Simulation summary

* rock-salt YBi [Fm-3m], (001) surface, 15.8 Å film: WC calculated band gap 0.00 eV [expt.: bulk YBi (Fm-3m): band gap = 0 eV (metallic, no gap)]